DFT results

scandium chromium fluoride ScCrF5 in Imma, #74 / r2SCAN+U / atomic volume 17.9 A^3/atom
magnesium tin oxide Mg4SnO5 in P21/c, #14 / r2SCAN+rVV10 / atomic volume 11.7 A^3/atom
copper iron aluminum oxide Cu2FeAlO5 in P-1, #2 / r2SCAN+U / atomic volume 10.2 A^3/atom
strontium calcium hafnium oxide SrCaHf2O6 in Pmn21, #31 / r²SCAN / atomic volume 13.2 A^3/atom
La-Co-Cu-Ag compound La2Co4Cu5Ag in Pmmm, #47 / r²SCAN / atomic volume 15.7 A^3/atom
TaVGe2 in Cmmm / r²SCAN / atomic volume 15.3 A^3/atom
bismuth(III) phosphate in P213, #198 / r²SCAN / atomic volume 13.2 A^3/atom [lab value: BiPO4 (P21/m): volume 13.44 Å³/atom (diffraction)]
Mn2As2Se5 in P-1, #2 / r2SCAN+rVV10 / atomic volume 22.4 A^3/atom